Calculated properties

Q: What does PBEsol give for Mn$_3$Ta$_2$Hf (I4/mmm, No. 139) (67% unlike-species pairs, I4/mmm ordering)?
A: The cell volume per atom is 14.3 Å³ per atom.

Task: estimate the SevenNet-0 (machine-learned potential) result for IrBaF$_6$ (R$\bar{3}$m, No. 166) (uniaxial strain ∥ [11$\bar{2}$0]: -1.5%).
Answer: cell volume per atom 15.5 Å³ per atom
In the lab, unstrained IrBaF6 (R-3) shows a volume of 14.38 Å³/atom (293 K, diffraction).

Q: What does PBEsol give for RhCa$_2$ (I4/mcm, No. 140)?
A: The cell volume per atom is 24.7 Å³ per atom.

Task: estimate the r2SCAN result for InGa$_3$PBi$_3$ (Pmm2, No. 25).
Answer: cell volume per atom 30.1 Å³ per atom

Q: What does PBEsol give for ZnNi$_2$IrSc$_4$ (R$\bar{3}$m, No. 166) (uniaxial strain ∥ [1$\bar{1}$00]: -0.5%)?
A: The cell volume per atom is 16.2 Å³ per atom.

Task: estimate the PBEsol result for 51R-SiC (R3m) (+2.4% uniaxial strain along [0001]).
Answer: cell volume per atom 10.6 Å³ per atom
Experimentally, unstrained SiC (51-layer polytype, R3m) has a volume of 10.34 Å³/atom (diffraction).

Q: What does HSE06 give for Hg2Mg3SSe4 (R3m) (+2.4% uniaxial strain along [0001])?
A: The cell volume per atom is 27.1 Å³ per atom.

Q: What does PET-OMat-S (machine-learned potential) give for Sn$_7$S$_5$Se$_2$ (R$\bar{3}$m, No. 166)?
A: The cell volume per atom is 25.8 Å³ per atom.

Q: What does PET-OMat-S (machine-learned potential) give for ZnAu$_5$ (P$\bar{6}$2m, No. 189) (uniaxial strain ∥ [0001]: -1%)?
A: The cell volume per atom is 17.5 Å³ per atom.

Q: What does EAM (force field) give for AlAuTi (P6$_3$/mmc, No. 194) (ε$_{biax}$ = +0.75% in the (10$\bar{1}$0) plane)?
A: The cell volume per atom is 18.0 Å³ per atom.

Q: What does PET-OMat-S (machine-learned potential) give for NbNaS$_2$ (P$\bar{6}$m2, No. 187)?
A: The cell volume per atom is 18.3 Å³ per atom.
When NbNaS2 (P63/mmc) is measured, the volume is 17.81 Å³/atom (diffraction).

Q: What does PET-OMat-S (machine-learned potential) give for Au$_4$S$_3$ (I4$_1$/amd, No. 141)?
A: The cell volume per atom is 24.2 Å³ per atom.